DFT results

crystal & symmetry & measured & method & remark & result \\
\hline
hexagonal O$_2$Sc$_2$Se & P6$_3$/mmc, hexagonal & - & r2SCAN & - & κ$_{ph}$,a (300 K, r2SCAN BTE) 13.48 W/(m K); lattice contribution to the thermal conductivity along b at room temperature (Boltzmann transport, r2SCAN meta-GGA) 13.48 W/(m K); r2SCAN BTE lattice thermal conductivity along c at room temperature 12.74 W/(m K); Λ at κ$_{cum}$/κ$_L$ = 0.5 (r2SCAN phonon BTE, 300 K) 26.3 nm; direction-averaged phonon thermal conductivity of the isotopically pure crystal at room temperature from the Boltzmann transport equation with r2SCAN 13.66 W/(m K); four-phonon scattering fraction for heat-carrying modes at room temperature from the Boltzmann transport equation with r2SCAN 4.1 % \\
chalcopyrite As$_2$MgSi & - & - & r2SCAN+rVV10 & - & κ$_{ph}$,a (300 K, r2SCAN BTE) 19.67 W/(m K); lattice contribution to the thermal conductivity along b at room temperature (Boltzmann transport, r2SCAN meta-GGA) 19.67 W/(m K); r2SCAN BTE lattice thermal conductivity along c at room temperature 19.82 W/(m K); Λ at κ$_{cum}$/κ$_L$ = 0.5 (r2SCAN phonon BTE, 300 K) 215.2 nm; direction-averaged phonon thermal conductivity of the isotopically pure crystal at room temperature from the Boltzmann transport equation with r2SCAN 19.94 W/(m K); four-phonon scattering fraction for heat-carrying modes at room temperature from the Boltzmann transport equation with r2SCAN 10.7 % \\
orthorhombic Cu$_2$SSe$_2$Si & Cmc2$_1$, orthorhombic & - & r2SCAN & - & κ$_{ph}$,a (300 K, r2SCAN BTE) 3.96 W/(m K); lattice contribution to the thermal conductivity along b at room temperature (Boltzmann transport, r2SCAN meta-GGA) 3.95 W/(m K); r2SCAN BTE lattice thermal conductivity along c at room temperature 4.67 W/(m K); Λ at κ$_{cum}$/κ$_L$ = 0.5 (r2SCAN phonon BTE, 300 K) 193.0 nm; direction-averaged phonon thermal conductivity of the isotopically pure crystal at room temperature from the Boltzmann transport equation with r2SCAN 4.22 W/(m K); four-phonon scattering fraction for heat-carrying modes at room temperature from the Boltzmann transport equation with r2SCAN 14.0 % \\
monoclinic HgTe$_3$Zn$_2$ & Cc, monoclinic & - & r2SCAN+rVV10 & - & κ$_{ph}$,a (300 K, r2SCAN BTE) 1.75 W/(m K); lattice contribution to the thermal conductivity along b at room temperature (Boltzmann transport, r2SCAN meta-GGA) 1.46 W/(m K); r2SCAN BTE lattice thermal conductivity along c at room temperature 1.75 W/(m K); Λ at κ$_{cum}$/κ$_L$ = 0.5 (r2SCAN phonon BTE, 300 K) 95.0 nm; direction-averaged phonon thermal conductivity of the isotopically pure crystal at room temperature from the Boltzmann transport equation with r2SCAN 1.68 W/(m K); four-phonon scattering fraction for heat-carrying modes at room temperature from the Boltzmann transport equation with r2SCAN 24.2 % \\
tetragonal Ga$_2$SnTe & I$\bar{4}$2d, tetragonal & - & r2SCAN+rVV10 & - & κ$_{ph}$,a (300 K, r2SCAN BTE) 9.71 W/(m K); lattice contribution to the thermal conductivity along b at room temperature (Boltzmann transport, r2SCAN meta-GGA) 9.71 W/(m K); r2SCAN BTE lattice thermal conductivity along c at room temperature 8.45 W/(m K); Λ at κ$_{cum}$/κ$_L$ = 0.5 (r2SCAN phonon BTE, 300 K) 142.1 nm; direction-averaged phonon thermal conductivity of the isotopically pure crystal at room temperature from the Boltzmann transport equation with r2SCAN 9.46 W/(m K); four-phonon scattering fraction for heat-carrying modes at room temperature from the Boltzmann transport equation with r2SCAN 13.4 % \\
tetragonal Pt$_2$SSe & P$\bar{4}$m2, tetragonal & - & r2SCAN & - & κ$_{ph}$,a (300 K, r2SCAN BTE) 51.55 W/(m K); lattice contribution to the thermal conductivity along b at room temperature (Boltzmann transport, r2SCAN meta-GGA) 51.55 W/(m K); r2SCAN BTE lattice thermal conductivity along c at room temperature 43.54 W/(m K); Λ at κ$_{cum}$/κ$_L$ = 0.5 (r2SCAN phonon BTE, 300 K) 225.0 nm; direction-averaged phonon thermal conductivity of the isotopically pure crystal at room temperature from the Boltzmann transport equation with r2SCAN 49.90 W/(m K); r2SCAN four-phonon scattering fraction for heat-carrying modes at room temperature 8.8 % \\
monoclinic Ca$_2$FeO$_6$Sb & P2$_1$/m, monoclinic & - & r2SCAN & without scattering by spins & κ$_{ph}$,a (300 K, r2SCAN BTE) 4.43 W/(m K); lattice contribution to the thermal conductivity along b at room temperature (Boltzmann transport, r2SCAN meta-GGA) 5.71 W/(m K); r2SCAN BTE lattice thermal conductivity along c at room temperature 4.25 W/(m K); direction-averaged phonon thermal conductivity of the isotopically pure crystal at room temperature from the Boltzmann transport equation with r2SCAN 4.81 W/(m K); lattice thermal conductivity along the most conductive direction at room temperature (BTE, r2SCAN) 5.71 W/(m K) \\
orthorhombic C$_2$HfN$_4$ & Pbcn, orthorhombic & - & r2SCAN & - & κ$_{ph}$,a (300 K, r2SCAN BTE) 2.77 W/(m K); lattice contribution to the thermal conductivity along b at room temperature (Boltzmann transport, r2SCAN meta-GGA) 1.41 W/(m K); r2SCAN BTE lattice thermal conductivity along c at room temperature 1.53 W/(m K); Λ at κ$_{cum}$/κ$_L$ = 0.5 (r2SCAN phonon BTE, 300 K) 13.6 nm; direction-averaged phonon thermal conductivity of the isotopically pure crystal at room temperature from the Boltzmann transport equation with r2SCAN 1.91 W/(m K); four-phonon scattering fraction for heat-carrying modes at room temperature from the Boltzmann transport equation with r2SCAN 37.3 % \\
Sr4GeAs4 & P-43n & - & r2SCAN+rVV10 & - & κ$_{ph}$,a (300 K, r2SCAN BTE) 1.89 W/(m K); lattice contribution to the thermal conductivity along b at room temperature (Boltzmann transport, r2SCAN meta-GGA) 1.89 W/(m K); r2SCAN BTE lattice thermal conductivity along c at room temperature 1.89 W/(m K); Λ at κ$_{cum}$/κ$_L$ = 0.5 (r2SCAN phonon BTE, 300 K) 73.2 nm; direction-averaged phonon thermal conductivity of the isotopically pure crystal at room temperature from the Boltzmann transport equation with r2SCAN 1.90 W/(m K); four-phonon scattering fraction for heat-carrying modes at room temperature from the Boltzmann transport equation with r2SCAN 2.8 % \\
TiFeCoAl & F-43m & - & r2SCAN & - & κ$_{ph}$,a (300 K, r2SCAN BTE) 71.99 W/(m K); lattice contribution to the thermal conductivity along b at room temperature (Boltzmann transport, r2SCAN meta-GGA) 71.99 W/(m K); r2SCAN BTE lattice thermal conductivity along c at room temperature 71.99 W/(m K); Λ at κ$_{cum}$/κ$_L$ = 0.5 (r2SCAN phonon BTE, 300 K) 61.1 nm; direction-averaged phonon thermal conductivity of the isotopically pure crystal at room temperature from the Boltzmann transport equation with r2SCAN 83.25 W/(m K); four-phonon scattering fraction for heat-carrying modes at room temperature from the Boltzmann transport equation with r2SCAN 6.0 % \\
trigonal GeIO$_6$Rb & P312, trigonal & - & r2SCAN & - & κ$_{ph}$,a (300 K, r2SCAN BTE) 8.51 W/(m K); lattice contribution to the thermal conductivity along b at room temperature (Boltzmann transport, r2SCAN meta-GGA) 8.51 W/(m K); r2SCAN BTE lattice thermal conductivity along c at room temperature 1.39 W/(m K); Λ at κ$_{cum}$/κ$_L$ = 0.5 (r2SCAN phonon BTE, 300 K) 18.5 nm; direction-averaged phonon thermal conductivity of the isotopically pure crystal at room temperature from the Boltzmann transport equation with r2SCAN 6.23 W/(m K); four-phonon scattering fraction for heat-carrying modes at room temperature from the Boltzmann transport equation with r2SCAN 11.1 % \\
rhombohedral B$_2$O$_6$SrTi & R$\bar{3}$, rhombohedral & - & r2SCAN & - & κ$_{ph}$,a (300 K, r2SCAN BTE) 6.56 W/(m K); lattice contribution to the thermal conductivity along b at room temperature (Boltzmann transport, r2SCAN meta-GGA) 6.56 W/(m K); r2SCAN BTE lattice thermal conductivity along c at room temperature 3.40 W/(m K); Λ at κ$_{cum}$/κ$_L$ = 0.5 (r2SCAN phonon BTE, 300 K) 19.3 nm; direction-averaged phonon thermal conductivity of the isotopically pure crystal at room temperature from the Boltzmann transport equation with r2SCAN 5.56 W/(m K); four-phonon scattering fraction for heat-carrying modes at room temperature from the Boltzmann transport equation with r2SCAN 7.5 % \\
tetragonal AgLaOTe & P4/nmm, tetragonal & - & r2SCAN & - & κ$_{ph}$,a (300 K, r2SCAN BTE) 1.72 W/(m K); lattice contribution to the thermal conductivity along b at room temperature (Boltzmann transport, r2SCAN meta-GGA) 1.72 W/(m K); r2SCAN BTE lattice thermal conductivity along c at room temperature 0.67 W/(m K); Λ at κ$_{cum}$/κ$_L$ = 0.5 (r2SCAN phonon BTE, 300 K) 3.1 nm; direction-averaged phonon thermal conductivity of the isotopically pure crystal at room temperature from the Boltzmann transport equation with r2SCAN 1.37 W/(m K); four-phonon scattering fraction for heat-carrying modes at room temperature from the Boltzmann transport equation with r2SCAN 13.4 % \\
tetragonal AgInSe$_4$Si & I$\bar{4}$, tetragonal & - & r2SCAN+rVV10 & - & κ$_{ph}$,a (300 K, r2SCAN BTE) 2.15 W/(m K); lattice contribution to the thermal conductivity along b at room temperature (Boltzmann transport, r2SCAN meta-GGA) 2.15 W/(m K); r2SCAN BTE lattice thermal conductivity along c at room temperature 1.93 W/(m K); Λ at κ$_{cum}$/κ$_L$ = 0.5 (r2SCAN phonon BTE, 300 K) 72.7 nm; direction-averaged phonon thermal conductivity of the isotopically pure crystal at room temperature from the Boltzmann transport equation with r2SCAN 2.10 W/(m K); four-phonon scattering fraction for heat-carrying modes at room temperature from the Boltzmann transport equation with r2SCAN 14.8 % \\
langasite-type Ba$_3$Ga$_3$NbO$_{14}$Si$_2$ & - & - & r2SCAN & - & κ$_{ph}$,a (300 K, r2SCAN BTE) 2.37 W/(m K); lattice contribution to the thermal conductivity along b at room temperature (Boltzmann transport, r2SCAN meta-GGA) 2.37 W/(m K); r2SCAN BTE lattice thermal conductivity along c at room temperature 3.55 W/(m K); Λ at κ$_{cum}$/κ$_L$ = 0.5 (r2SCAN phonon BTE, 300 K) 38.4 nm; direction-averaged phonon thermal conductivity of the isotopically pure crystal at room temperature from the Boltzmann transport equation with r2SCAN 2.77 W/(m K); four-phonon scattering fraction for heat-carrying modes at room temperature from the Boltzmann transport equation with r2SCAN 9.0 % \\
monoclinic La$_3$O$_{12}$Sc$_4$Y & Pm, monoclinic & - & r2SCAN & - & κ$_{ph}$,a (300 K, r2SCAN BTE) 4.18 W/(m K); lattice contribution to the thermal conductivity along b at room temperature (Boltzmann transport, r2SCAN meta-GGA) 3.88 W/(m K); r2SCAN BTE lattice thermal conductivity along c at room temperature 3.55 W/(m K); Λ at κ$_{cum}$/κ$_L$ = 0.5 (r2SCAN phonon BTE, 300 K) 61.8 nm; direction-averaged phonon thermal conductivity of the isotopically pure crystal at room temperature from the Boltzmann transport equation with r2SCAN 3.87 W/(m K); four-phonon scattering fraction for heat-carrying modes at room temperature from the Boltzmann transport equation with r2SCAN 9.4 % \\
hexagonal BaCa$_2$O$_{12}$Y$_6$ & P$\bar{6}$, hexagonal & - & r2SCAN & - & κ$_{ph}$,a (300 K, r2SCAN BTE) 2.29 W/(m K); lattice contribution to the thermal conductivity along b at room temperature (Boltzmann transport, r2SCAN meta-GGA) 2.29 W/(m K); r2SCAN BTE lattice thermal conductivity along c at room temperature 5.52 W/(m K); Λ at κ$_{cum}$/κ$_L$ = 0.5 (r2SCAN phonon BTE, 300 K) 13.1 nm; direction-averaged phonon thermal conductivity of the isotopically pure crystal at room temperature from the Boltzmann transport equation with r2SCAN 3.37 W/(m K); four-phonon scattering fraction for heat-carrying modes at room temperature from the Boltzmann transport equation with r2SCAN 6.4 % \\
tetragonal CdTe$_2$Zn & I$\bar{4}$2d, tetragonal & Cd0.5Zn0.5Te (alloy, F-43m): thermal conductivity = 2.473 W/(m K) (295 K, photopyroelectric diffusivity and effusivity) & r2SCAN & - & κ$_{ph}$,a (300 K, r2SCAN BTE) 5.62 W/(m K); lattice contribution to the thermal conductivity along b at room temperature (Boltzmann transport, r2SCAN meta-GGA) 5.62 W/(m K); r2SCAN BTE lattice thermal conductivity along c at room temperature 5.20 W/(m K); Λ at κ$_{cum}$/κ$_L$ = 0.5 (r2SCAN phonon BTE, 300 K) 157.8 nm; direction-averaged phonon thermal conductivity of the isotopically pure crystal at room temperature from the Boltzmann transport equation with r2SCAN 5.56 W/(m K); four-phonon scattering fraction for heat-carrying modes at room temperature from the Boltzmann transport equation with r2SCAN 18.9 % \\
trigonal CaO$_6$SiTe & P312, trigonal & - & r2SCAN & - & κ$_{ph}$,a (300 K, r2SCAN BTE) 17.38 W/(m K); lattice contribution to the thermal conductivity along b at room temperature (Boltzmann transport, r2SCAN meta-GGA) 17.38 W/(m K); r2SCAN BTE lattice thermal conductivity along c at room temperature 6.17 W/(m K); Λ at κ$_{cum}$/κ$_L$ = 0.5 (r2SCAN phonon BTE, 300 K) 46.6 nm; direction-averaged phonon thermal conductivity of the isotopically pure crystal at room temperature from the Boltzmann transport equation with r2SCAN 13.96 W/(m K); four-phonon scattering fraction for heat-carrying modes at room temperature from the Boltzmann transport equation with r2SCAN 3.1 % \\
triclinic AuGaS$_3$Zn & P1, triclinic & - & r2SCAN+rVV10 & - & κ$_{ph}$,a (300 K, r2SCAN BTE) 1.17 W/(m K); lattice contribution to the thermal conductivity along b at room temperature (Boltzmann transport, r2SCAN meta-GGA) 1.49 W/(m K); r2SCAN BTE lattice thermal conductivity along c at room temperature 1.09 W/(m K); Λ at κ$_{cum}$/κ$_L$ = 0.5 (r2SCAN phonon BTE, 300 K) 6.6 nm; direction-averaged phonon thermal conductivity of the isotopically pure crystal at room temperature from the Boltzmann transport equation with r2SCAN 1.16 W/(m K); four-phonon scattering fraction for heat-carrying modes at room temperature from the Boltzmann transport equation with r2SCAN 18.2 % \\
tetragonal InLa$_2$O$_2$ & I4/mmm, tetragonal & - & r2SCAN & without scattering by spins & κ$_{ph}$,a (300 K, r2SCAN BTE) 4.28 W/(m K); lattice contribution to the thermal conductivity along b at room temperature (Boltzmann transport, r2SCAN meta-GGA) 4.28 W/(m K); r2SCAN BTE lattice thermal conductivity along c at room temperature 1.17 W/(m K); direction-averaged phonon thermal conductivity of the isotopically pure crystal at room temperature from the Boltzmann transport equation with r2SCAN 3.25 W/(m K); lattice thermal conductivity along the most conductive direction at room temperature (BTE, r2SCAN) 4.28 W/(m K) \\
monoclinic HfO$_8$W$_2$ & C2/m, monoclinic & - & r2SCAN+rVV10 & - & κ$_{ph}$,a (300 K, r2SCAN BTE) 4.40 W/(m K); lattice contribution to the thermal conductivity along b at room temperature (Boltzmann transport, r2SCAN meta-GGA) 4.55 W/(m K); r2SCAN BTE lattice thermal conductivity along c at room temperature 2.18 W/(m K); Λ at κ$_{cum}$/κ$_L$ = 0.5 (r2SCAN phonon BTE, 300 K) 19.6 nm; direction-averaged phonon thermal conductivity of the isotopically pure crystal at room temperature from the Boltzmann transport equation with r2SCAN 3.77 W/(m K); four-phonon scattering fraction for heat-carrying modes at room temperature from the Boltzmann transport equation with r2SCAN 12.6 % \\
monoclinic AgGaSTe & Cc, monoclinic & - & r2SCAN+rVV10 & - & κ$_{ph}$,a (300 K, r2SCAN BTE) 0.88 W/(m K); lattice contribution to the thermal conductivity along b at room temperature (Boltzmann transport, r2SCAN meta-GGA) 0.83 W/(m K); r2SCAN BTE lattice thermal conductivity along c at room temperature 1.08 W/(m K); Λ at κ$_{cum}$/κ$_L$ = 0.5 (r2SCAN phonon BTE, 300 K) 15.8 nm; direction-averaged phonon thermal conductivity of the isotopically pure crystal at room temperature from the Boltzmann transport equation with r2SCAN 0.91 W/(m K); four-phonon scattering fraction for heat-carrying modes at room temperature from the Boltzmann transport equation with r2SCAN 24.6 % \\
Fe2VAl & Fm-3m & thermal conductivity = 27 W/(m K) (Heusler, 300 K), thermal conductivity = 22.8 W/(m K) (polycrystal, 300 K, less the electrons' part, measured total less the Wiedemann-Franz part) & r2SCAN & - & κ$_{ph}$,a (300 K, r2SCAN BTE) 89.94 W/(m K); lattice contribution to the thermal conductivity along b at room temperature (Boltzmann transport, r2SCAN meta-GGA) 89.94 W/(m K); r2SCAN BTE lattice thermal conductivity along c at room temperature 89.94 W/(m K); Λ at κ$_{cum}$/κ$_L$ = 0.5 (r2SCAN phonon BTE, 300 K) 67.8 nm; direction-averaged phonon thermal conductivity of the isotopically pure crystal at room temperature from the Boltzmann transport equation with r2SCAN 97.73 W/(m K); four-phonon scattering fraction for heat-carrying modes at room temperature from the Boltzmann transport equation with r2SCAN 6.2 % \\
orthorhombic Mg$_3$MoN$_4$ & Pmn2$_1$, orthorhombic & - & r2SCAN & - & κ$_{ph}$,a (300 K, r2SCAN BTE) 41.26 W/(m K); lattice contribution to the thermal conductivity along b at room temperature (Boltzmann transport, r2SCAN meta-GGA) 34.03 W/(m K); r2SCAN BTE lattice thermal conductivity along c at room temperature 43.18 W/(m K); Λ at κ$_{cum}$/κ$_L$ = 0.5 (r2SCAN phonon BTE, 300 K) 146.1 nm; direction-averaged phonon thermal conductivity of the isotopically pure crystal at room temperature from the Boltzmann transport equation with r2SCAN 42.53 W/(m K); four-phonon scattering fraction for heat-carrying modes at room temperature from the Boltzmann transport equation with r2SCAN 2.0 % \\
tetragonal CdMgO$_4$Zn$_2$ & I$\bar{4}$2m, tetragonal & - & r2SCAN & - & κ$_{ph}$,a (300 K, r2SCAN BTE) 15.46 W/(m K); lattice contribution to the thermal conductivity along b at room temperature (Boltzmann transport, r2SCAN meta-GGA) 15.46 W/(m K); r2SCAN BTE lattice thermal conductivity along c at room temperature 11.83 W/(m K); Λ at κ$_{cum}$/κ$_L$ = 0.5 (r2SCAN phonon BTE, 300 K) 116.4 nm; direction-averaged phonon thermal conductivity of the isotopically pure crystal at room temperature from the Boltzmann transport equation with r2SCAN 14.91 W/(m K); four-phonon scattering fraction for heat-carrying modes at room temperature from the Boltzmann transport equation with r2SCAN 9.0 % \\
K3OI & Pm-3m & - & r2SCAN & - & κ$_{ph}$,a (300 K, r2SCAN BTE) 0.86 W/(m K); lattice contribution to the thermal conductivity along b at room temperature (Boltzmann transport, r2SCAN meta-GGA) 0.86 W/(m K); r2SCAN BTE lattice thermal conductivity along c at room temperature 0.86 W/(m K); Λ at κ$_{cum}$/κ$_L$ = 0.5 (r2SCAN phonon BTE, 300 K) 2.8 nm; direction-averaged phonon thermal conductivity of the isotopically pure crystal at room temperature from the Boltzmann transport equation with r2SCAN 0.86 W/(m K); four-phonon scattering fraction for heat-carrying modes at room temperature from the Boltzmann transport equation with r2SCAN 25.3 % \\
cubic CdSe & F$\bar{4}$3m, cubic & CdSe (hexagonal, point group 6mm, P63mc): thermal conductivity = 6.2 W/(m K) (single crystal, in the basal plane, 293 K), thermal conductivity = 6.9 W/(m K) (single crystal, along c, 293 K) & r2SCAN+rVV10 & - & κ$_{ph}$,a (300 K, r2SCAN BTE) 7.07 W/(m K); lattice contribution to the thermal conductivity along b at room temperature (Boltzmann transport, r2SCAN meta-GGA) 7.07 W/(m K); r2SCAN BTE lattice thermal conductivity along c at room temperature 7.07 W/(m K); Λ at κ$_{cum}$/κ$_L$ = 0.5 (r2SCAN phonon BTE, 300 K) 145.5 nm; direction-averaged phonon thermal conductivity of the isotopically pure crystal at room temperature from the Boltzmann transport equation with r2SCAN 7.30 W/(m K); Γ$_{4ph}$/Γ$_{total}$ of heat-carrying phonons (r2SCAN+vdW, 300 K) 42.2 % \\
tetragonal CdHg$_2$MgS$_4$ & I$\bar{4}$2m, tetragonal & - & r2SCAN & - & κ$_{ph}$,a (300 K, r2SCAN BTE) 1.25 W/(m K); lattice contribution to the thermal conductivity along b at room temperature (Boltzmann transport, r2SCAN meta-GGA) 1.25 W/(m K); r2SCAN BTE lattice thermal conductivity along c at room temperature 0.69 W/(m K); Λ at κ$_{cum}$/κ$_L$ = 0.5 (r2SCAN phonon BTE, 300 K) 8.0 nm; direction-averaged phonon thermal conductivity of the isotopically pure crystal at room temperature from the Boltzmann transport equation with r2SCAN 1.08 W/(m K); four-phonon scattering fraction for heat-carrying modes at room temperature from the Boltzmann transport equation with r2SCAN 35.6 % \\
gamma-Zn3(PO4)2 & P21/c & - & r2SCAN & - & κ$_{ph}$,a (300 K, r2SCAN BTE) 1.59 W/(m K); lattice contribution to the thermal conductivity along b at room temperature (Boltzmann transport, r2SCAN meta-GGA) 0.93 W/(m K); r2SCAN BTE lattice thermal conductivity along c at room temperature 1.52 W/(m K); Λ at κ$_{cum}$/κ$_L$ = 0.5 (r2SCAN phonon BTE, 300 K) 5.0 nm; direction-averaged phonon thermal conductivity of the isotopically pure crystal at room temperature from the Boltzmann transport equation with r2SCAN 1.31 W/(m K); four-phonon scattering fraction for heat-carrying modes at room temperature from the Boltzmann transport equation with r2SCAN 20.7 % \\
orthorhombic PdSSe & P2$_1$2$_1$2$_1$, orthorhombic & - & r2SCAN+rVV10 & - & κ$_{ph}$,a (300 K, r2SCAN BTE) 16.67 W/(m K); lattice contribution to the thermal conductivity along b at room temperature (Boltzmann transport, r2SCAN meta-GGA) 19.69 W/(m K); r2SCAN BTE lattice thermal conductivity along c at room temperature 2.13 W/(m K); Λ at κ$_{cum}$/κ$_L$ = 0.5 (r2SCAN phonon BTE, 300 K) 78.1 nm; direction-averaged phonon thermal conductivity of the isotopically pure crystal at room temperature from the Boltzmann transport equation with r2SCAN 13.34 W/(m K); four-phonon scattering fraction for heat-carrying modes at room temperature from the Boltzmann transport equation with r2SCAN 10.6 % \\
trigonal Bi$_4$In$_2$S$_9$ & P$\bar{3}$c1, trigonal & - & r2SCAN+rVV10 & - & κ$_{ph}$,a (300 K, r2SCAN BTE) 1.22 W/(m K); lattice contribution to the thermal conductivity along b at room temperature (Boltzmann transport, r2SCAN meta-GGA) 1.22 W/(m K); r2SCAN BTE lattice thermal conductivity along c at room temperature 1.44 W/(m K); Λ at κ$_{cum}$/κ$_L$ = 0.5 (r2SCAN phonon BTE, 300 K) 25.7 nm; direction-averaged phonon thermal conductivity of the isotopically pure crystal at room temperature from the Boltzmann transport equation with r2SCAN 1.30 W/(m K); four-phonon scattering fraction for heat-carrying modes at room temperature from the Boltzmann transport equation with r2SCAN 8.8 % \\